Calculated properties

[PBE+D3(BJ)] In3GaSe3S (space group Pm): computed band gap = 0.4 eV
[DFT (LDA)] Al2AgCo(110) surface (space group P4/mmm), film thickness 8.2 Å: computed band gap = 0.0 eV
[DFT-PBEsol] galena (PbS) (space group Fm-3m): computed band gap = 0.2 eV; vs experiment: band gap 0.4 eV (298 K)
[HSE03] ordered Hf0.5Ti0.5O2 (space group P21/m): computed band gap = 4.9 eV; vs experiment: Hf0.5Ti0.5O2 (orthorhombic, Pbcn): optical gap 3.42 eV (nanostructure, nanocrystalline sputtered film, allowed indirect transition, optical transmission)
[DFT-PBE] Ta3CN2 (space group Amm2), (010) surface, 9.2 Å film: computed band gap = 0.0 eV
[optB86b-vdW] TaSTe (space group R3m), sheet, 1L: computed band gap = 0.0 eV
[DFT-PBEsol] Ga3InPSb3 (space group R3m): computed band gap = 0.0 eV
[DFT-PBEsol] rock-salt CaS (space group Fm-3m), (001) surface, 8.5 Å film: computed band gap = 2.4 eV; vs experiment: bulk CaS (Fm-3m): band gap 4.4 eV
[DFT-PBEsol] Au2In4Ag3Sn (space group Amm2): computed band gap = 0.0 eV
[DFT (LDA)] HgCd2S2Se (space group P3m1), (11-20) surface, 4.3 Å film: computed band gap = 1.6 eV
[hybrid DFT (HSE06)] MgSiP2 (magnesium silicon phosphide) (space group Pna21), (010) facet, film thickness 4.0 Å: computed band gap = 2.4 eV; vs experiment: bulk MgSiP2 (chalcopyrite, I-42d): band gap 2.34 eV (UV-vis-NIR transmittance)
[DFT-PBEsol] sodium sulphate-V(010) surface, film thickness 4.9 Å: computed band gap = 4.6 eV